Cl6 In1 Na2 Rh1 [R3]; HSE06 hybrid DFT; density 3.023 g/cm^3; average nearest-neighbor distance 2.604 Å; a-axis lattice constant 6.703 Å; unit-cell edge length c 20.18 Å; average distance from the In site to its 6 nearest neighbors 2.539 Å
Cu3 Nb1 [P4/mmm]; r2SCAN meta-GGA; density 8.944 g/cm^3; average nearest-neighbor distance 2.544 Å; a-axis lattice constant 2.667 Å; unit-cell edge length c 7.399 Å; average distance from the Nb site to its 12 nearest neighbors 2.749 Å
BaClBr [P4/nmm]; r2SCAN meta-GGA; density 3.933 g/cm^3; average nearest-neighbor distance 3.242 Å; a-axis lattice constant 5.327 Å; unit-cell edge length c 7.519 Å; average distance from the Ba site to its 8 nearest neighbors 3.261 Å; vs experiment: BaClBr (Pnma): density = 4.5 g/cm³ (Eu-doped)
Mo1 S3 Sn1 Te1 [P3m1]; r²SCAN+rVV10; density 5.523 g/cm^3; average nearest-neighbor distance 2.561 Å; a-axis lattice constant 3.474 Å; unit-cell edge length c 12.62 Å; average distance from the Sn site to its 6 nearest neighbors 2.577 Å
Si6Sn2CGe3 [Fmm2]; r2SCAN meta-GGA; density 4.058 g/cm^3; average nearest-neighbor distance 2.246 Å; a-axis lattice constant 9.384 Å; lattice constant b 11.75 Å; unit-cell edge length c 9.439 Å; mean interatomic distance between carbon and its 4 nearest neighbouring atoms 1.998 Å
I2 O1 Os1 [Immm]; r²SCAN+D3(BJ); density 7.732 g/cm^3; average nearest-neighbor distance 2.296 Å; a-axis lattice constant 3.744 Å; lattice constant b 4.030 Å; unit-cell edge length c 13.09 Å; average distance from the I site to its 2 nearest neighbors 2.720 Å
Ba1 La1 O5 V2 [P4/mmm]; r2SCAN meta-GGA; density 6.328 g/cm^3; average nearest-neighbor distance 2.145 Å; a-axis lattice constant 3.961 Å; unit-cell edge length c 7.661 Å; average distance from the V site to its 5 nearest neighbors 1.992 Å
Ga1 O3 Y1 [R3c]; r2SCAN meta-GGA; density 6.094 g/cm^3; average nearest-neighbor distance 2.007 Å; a-axis lattice constant 5.411 Å; unit-cell edge length c 13.32 Å; mean interatomic distance between gallium and its 6 nearest neighbouring atoms 1.989 Å; mean interatomic distance between yttrium and its 6 nearest neighbouring atoms 2.325 Å
ordered Rb₀.₅K₁.₅NaSb [P3m1]; HSE06 hybrid DFT; density 2.632 g/cm^3; average nearest-neighbor distance 3.466 Å; a-axis lattice constant 5.649 Å; unit-cell edge length c 11.24 Å; average distance from the Sb site to its 3 nearest neighbors 3.262 Å
As1 La1 Ta1 [P4/nmm]; r2SCAN meta-GGA; density 9.535 g/cm^3; average nearest-neighbor distance 2.854 Å; a-axis lattice constant 4.059 Å; unit-cell edge length c 8.347 Å; average distance from the Ta site to its 8 nearest neighbors 2.803 Å
ordered Cd₀.₆Hg₀.₄Te [I-4m2]; r2SCAN meta-GGA; density 6.465 g/cm^3; average nearest-neighbor distance 2.840 Å; a-axis lattice constant 4.648 Å; unit-cell edge length c 32.73 Å; average distance from the Hg site to its 4 nearest neighbors 2.847 Å
HgZn4Te5 [P3m1]; r2SCAN meta-GGA; density 6.110 g/cm^3; average nearest-neighbor distance 2.667 Å; a-axis lattice constant 4.371 Å; unit-cell edge length c 36.14 Å; average distance from the Hg site to its 4 nearest neighbors 2.794 Å
zinc-blende ZnS, +1% biaxial strain in the (110) plane; r2SCAN meta-GGA; density 4.089 g/cm^3; average nearest-neighbor distance 2.339 Å; shortest bond length from S to its first coordination sphere 2.339 Å; distance from sulfur to the furthest atom in its first coordination sphere 2.346 Å; ε_⊥ (normal to the (110) plane) -0.747 %; vs experiment: unstrained ZnS (sphalerite, F-43m): density = 4.088 g/cm³ (at STP)
zinc-blende GaN [F-43m]; r2SCAN meta-GGA; density 6.112 g/cm^3; average nearest-neighbor distance 1.948 Å; a-axis lattice constant 4.498 Å; minimum distance from Ga to any other atom 1.948 Å; vs experiment: density = 6.095 g/cm³ (zincblende), a = 4.5 Å (cubic)
As1 Mg1 Zr3 [Pm-3m]; r2SCAN meta-GGA; density 4.876 g/cm^3; average nearest-neighbor distance 2.721 Å; a-axis lattice constant 5.026 Å; average distance from the As site to its 6 nearest neighbors 2.513 Å
ordered Mg₀.₅Cd₀.₅As₂ [F222], 1 + 1 superlattice; r2SCAN meta-GGA; density 4.871 g/cm^3; average nearest-neighbor distance 2.528 Å; a-axis lattice constant 4.657 Å; lattice constant b 11.22 Å; unit-cell edge length c 11.38 Å; mean interatomic distance between cadmium and its 4 nearest neighbouring atoms 2.716 Å
Ag1 As1 La1 [P-6m2]; GGA-PBEsol; density 7.708 g/cm^3; average nearest-neighbor distance 2.785 Å; a-axis lattice constant 4.400 Å; unit-cell edge length c 4.133 Å; average distance from the Ag site to its 3 nearest neighbors 2.541 Å
Au1 C8 Cu1 N6 [Cm]; HSE06+D3; density 2.978 g/cm^3; average nearest-neighbor distance 1.285 Å; a-axis lattice constant 12.11 Å; lattice constant b 7.567 Å; unit-cell edge length c 6.062 Å; conventional-cell β 117.8 °
Ge1 Mo1 Pd1 Si1 [Pmn2₁]; r2SCAN meta-GGA; density 8.264 g/cm^3; average nearest-neighbor distance 2.531 Å; a-axis lattice constant 2.971 Å; lattice constant b 6.069 Å; unit-cell edge length c 6.755 Å; average distance from the Mo site to its 10 nearest neighbors 2.743 Å
Cr2 Fe1 O6 Sn1 [R3]; r2SCAN meta-GGA; density 5.903 g/cm^3; average nearest-neighbor distance 1.992 Å; a-axis lattice constant 5.139 Å; unit-cell edge length c 13.82 Å; average distance from the Fe site to its 6 nearest neighbors 2.120 Å
Ga2 Li1 Ru1 [Fm-3m]; r2SCAN meta-GGA; density 7.604 g/cm^3; average nearest-neighbor distance 2.599 Å; a-axis lattice constant 6.001 Å; average distance from the Ru site to its 8 nearest neighbors 2.599 Å; vs experiment: a = 6.077 Å (diffraction)
Co1 Mn1 Sn1 Ti1 [F-43m], -1.5% biaxial strain in the (001) plane; r2SCAN meta-GGA; density 8.689 g/cm^3; average nearest-neighbor distance 2.592 Å; shortest bond length from Mn to its first coordination sphere 2.592 Å; distance from manganese to the furthest atom in its first coordination sphere 2.592 Å; ε_⊥ (normal to the (001) plane) 1.125 %
Ta5Si [R-3m]; GGA-PBEsol; density 14.90 g/cm^3; average nearest-neighbor distance 2.764 Å; a-axis lattice constant 5.320 Å; unit-cell edge length c 12.73 Å; d_avg (Ta site to first-shell neighbours) 2.942 Å; vs experiment: Ta5Si (hexagonal): density = 12.86 g/cm³ (theoretical density)
YTiGe [P4/nmm]; r2SCAN meta-GGA; density 5.519 g/cm^3; average nearest-neighbor distance 2.824 Å; a-axis lattice constant 4.058 Å; unit-cell edge length c 7.654 Å; average distance from the Ti site to its 8 nearest neighbors 2.810 Å; vs experiment: a = 4.034, c = 7.6 Å (powder X-ray diffraction)